InSe (I4/mcm) | DFT (PBEsol) | density: 6.081 g/cm³ | mean distance to the nearest neighbour: 2.807 Å | lattice constant a: 7.931 Å | lattice constant c: 6.731 Å | mean distance from the Se site to its 2 nearest neighbours: 2.621 Å [experiment: InSe (rhombohedral, R3m): density 5.59 g/cm³]
InAlSb2 (R3m) | DFT (PBE) | density: 4.816 g/cm³ | mean distance to the nearest neighbour: 2.739 Å | lattice constant a: 4.545 Å | lattice constant c: 22.28 Å | mean distance from the In site to its 4 nearest neighbours: 2.834 Å
BaO₆Sn₃Sr₂ (C2) | DFT-LDA | density: 6.338 g/cm³ | mean distance to the nearest neighbour: 2.163 Å | lattice constant a: 9.746 Å | lattice constant b: 5.717 Å | lattice constant c: 7.193 Å | β of the conventional cell: 91.53 °
CdAuAlSe4 (R3m) | DFT (PBEsol) | density: 6.310 g/cm³ | mean distance to the nearest neighbour: 2.517 Å | lattice constant a: 3.962 Å | lattice constant c: 37.88 Å | mean distance from the Se site to its first shell of neighbours: 2.638 Å
AsBaHg (P6₃/mmc) | DFT (PBEsol) | density: 7.809 g/cm³ | mean distance to the nearest neighbour: 3.068 Å | lattice constant a: 4.915 Å | mean distance from the Hg site to its 3 nearest neighbours: 2.837 Å
rock-salt PbS, +0.75% equibiaxial strain in (001) | DFT (PBE) | density: 7.265 g/cm³ | mean distance to the nearest neighbour: 2.994 Å | shortest distance from S to its first shell of neighbours: 2.994 Å | longest distance from S to its first shell of neighbours: 3.022 Å | strain normal to the (001) plane: -0.196 % [experiment: unstrained PbS (Fm-3m): density 7.5 g/cm³ (300 K)]
Cs-I | DFT (PBE) | density: 1.887 g/cm³ | mean distance to the nearest neighbour: 5.336 Å | lattice constant a: 6.162 Å | mean distance from the Cs site to its 8 nearest neighbours: 5.336 Å [experiment: density 1.873 g/cm³ (bcc, 293.2 K), a = 6.141 Å (bcc)]
AlAsIn₃P₃ (Aem2) | DFT (PBEsol) | density: 4.540 g/cm³ | mean distance to the nearest neighbour: 2.450 Å | lattice constant a: 8.249 Å | lattice constant b: 8.229 Å | lattice constant c: 11.62 Å
Al₂CoIr (P4/mmm) | DFT (PBE) | density: 9.962 g/cm³ | mean distance to the nearest neighbour: 2.523 Å | lattice constant a: 2.951 Å | lattice constant c: 5.839 Å | mean distance from the Ir site to its 8 nearest neighbours: 2.598 Å
BiO₆Pb₂Sc (P4/mmm) | DFT (PBE) | density: 8.605 g/cm³ | mean distance to the nearest neighbour: 2.227 Å | lattice constant a: 4.201 Å | lattice constant c: 8.358 Å | mean distance from the Pb site to its 12 nearest neighbours: 2.976 Å
Ta5Co11 (P4mm) | DFT (PBEsol) | density: 13.26 g/cm³ | mean distance to the nearest neighbour: 2.537 Å | lattice constant a: 3.699 Å | lattice constant c: 14.22 Å | mean distance from the Ta site to its 12 nearest neighbours: 2.595 Å
layered CoLiO₂ | r2SCAN meta-GGA | density: 5.116 g/cm³ | mean distance to the nearest neighbour: 1.958 Å | lattice constant a: 2.812 Å | lattice constant c: 13.92 Å | mean distance from the Li site to its 6 nearest neighbours: 2.080 Å [experiment: density 5.05 g/cm³ (layered rhombohedral), a = 2.817, c = 14.045 Å (layered rhombohedral)]
AsFLiN (R3m) | PBE+D3(BJ) | density: 3.926 g/cm³ | mean distance to the nearest neighbour: 1.890 Å | lattice constant a: 2.990 Å | lattice constant c: 18.83 Å | mean distance from the Li site to its 3 nearest neighbours: 1.792 Å
LiV2O4 (Fd-3m), -3% uniaxial strain along [001] | DFT (PBEsol) | density: 4.289 g/cm³ | mean distance to the nearest neighbour: 1.907 Å | shortest distance from V to its first shell of neighbours: 1.946 Å | longest distance from V to its first shell of neighbours: 1.964 Å | mean transverse strain: 1.002 %
Ga₂InN₃ (P3m1) | DFT (PBEsol) | density: 6.464 g/cm³ | mean distance to the nearest neighbour: 1.969 Å | lattice constant a: 3.289 Å | lattice constant c: 8.125 Å | mean distance from the N site to its 4 nearest neighbours: 2.022 Å
LiMg (R3̄m) | DFT (PBEsol) | density: 1.242 g/cm³ | mean distance to the nearest neighbour: 3.084 Å | lattice constant a: 3.084 Å | lattice constant c: 15.21 Å | mean distance from the Li site to its 12 nearest neighbours: 3.091 Å
Ca₂CdO₄Zn (P4/mmm) | DFT (PBEsol) | density: 5.353 g/cm³ | mean distance to the nearest neighbour: 2.313 Å | lattice constant a: 4.646 Å | lattice constant c: 4.626 Å | mean distance from the Ca site to its 6 nearest neighbours: 2.320 Å
AsNa₃S₃ (R3c) | DFT (PBEsol) | density: 2.644 g/cm³ | mean distance to the nearest neighbour: 2.506 Å | lattice constant a: 11.34 Å | lattice constant c: 8.127 Å | mean distance from the Na site to its 3 nearest neighbours: 2.818 Å [experiment: AsNa3S3 (P213): density 2.47 g/cm³]
Pt2Si3 (P63/mmc) | DFT (PBEsol) | density: 9.973 g/cm³ | mean distance to the nearest neighbour: 2.455 Å | lattice constant a: 3.903 Å | lattice constant c: 11.97 Å | mean distance from the Si site to its first shell of neighbours: 2.711 Å [experiment: Pt2Si3 (P63/mmc): a = 3.841, c = 11.924 Å (film, X-ray diffraction)]
Al₄Co₃Ni (R3) | DFT (PBEsol) | density: 5.998 g/cm³ | mean distance to the nearest neighbour: 2.375 Å | lattice constant a: 6.461 Å | lattice constant c: 7.888 Å | mean distance from the Co site to its 13 nearest neighbours: 2.613 Å
rutile O₂Ta (P4₂/mnm) | DFT (PBE) | density: 9.814 g/cm³ | mean distance to the nearest neighbour: 2.027 Å | lattice constant a: 4.997 Å | lattice constant c: 2.886 Å | mean distance from the Ta site to its 6 nearest neighbours: 2.066 Å [experiment: density 10 g/cm³ (tetragonal, 298 K), a = 4.709, c = 3.065 Å (tetragonal)]
Hg₃MgS₄ (Amm2) | DFT (PBE) | density: 6.057 g/cm³ | mean distance to the nearest neighbour: 2.535 Å | lattice constant a: 4.197 Å
C₄MoNbTi₂ (P2/m) | r2SCAN meta-GGA | density: 6.601 g/cm³ | mean distance to the nearest neighbour: 2.177 Å | lattice constant a: 5.348 Å | lattice constant b: 3.086 Å | lattice constant c: 5.376 Å | β of the conventional cell: 109.4 °
Pb₃S₂SeSn₃Te₃ (Cm) | rVV10 | density: 6.696 g/cm³ | mean distance to the nearest neighbour: 3.007 Å | lattice constant a: 7.697 Å | lattice constant b: 13.32 Å | lattice constant c: 7.697 Å | β of the conventional cell: 109.1 °
CO2 (P3121) | DFT (PBE) | density: 3.311 g/cm³ | mean distance to the nearest neighbour: 1.403 Å | lattice constant a: 4.068 Å | lattice constant c: 4.620 Å | mean distance from the C site to its 4 nearest neighbours: 1.404 Å [experiment: CO2 (solid, Pa-3): density 1.594 g/cm³ (173 K)]
MnSe₂ (Pa3̄), AFM, alternating (111) planes | DFT (PBE) | density: 6.783 g/cm³ | mean distance to the nearest neighbour: 2.452 Å
C₃NbTa₂ (C2/m) | DFT (PBEsol) | density: 12.39 g/cm³ | mean distance to the nearest neighbour: 2.212 Å | lattice constant a: 13.69 Å | lattice constant b: 3.142 Å | lattice constant c: 6.286 Å | β of the conventional cell: 103.3 °
BrCsI₂Sn perovskite (P4/mmm) | r2SCAN meta-GGA | density: 4.276 g/cm³ | mean distance to the nearest neighbour: 3.265 Å | lattice constant a: 6.264 Å | lattice constant c: 5.793 Å | mean distance from the Sn site to its 6 nearest neighbours: 3.054 Å
Hf5Si3 (P63/mcm) | DFT (PBEsol) | density: 11.24 g/cm³ | mean distance to the nearest neighbour: 2.696 Å | lattice constant a: 7.823 Å | lattice constant c: 5.444 Å | mean distance from the Hf site to its first shell of neighbours: 3.055 Å [experiment: density 10.837 g/cm³ (X-ray), a = 7.89, c = 5.558 Å (Mn5Si3 type)]
Pb₃STe₅Zn₃ (P3m1) | r2SCAN meta-GGA | density: 5.903 g/cm³ | mean distance to the nearest neighbour: 2.748 Å | lattice constant a: 4.355 Å | lattice constant c: 25.49 Å | mean distance from the Pb site to its 4 nearest neighbours: 3.069 Å
AgKN₂Pb (P4̄m2) | DFT (PBE) | density: 5.446 g/cm³ | mean distance to the nearest neighbour: 2.506 Å | mean distance from the Ag site to its 4 nearest neighbours: 2.373 Å
Al₂O₆SrTi (P4/mmm) | DFT (PBE) | density: 4.686 g/cm³ | mean distance to the nearest neighbour: 1.980 Å | lattice constant a: 3.700 Å | lattice constant c: 7.388 Å | mean distance from the Ti site to its 12 nearest neighbours: 2.499 Å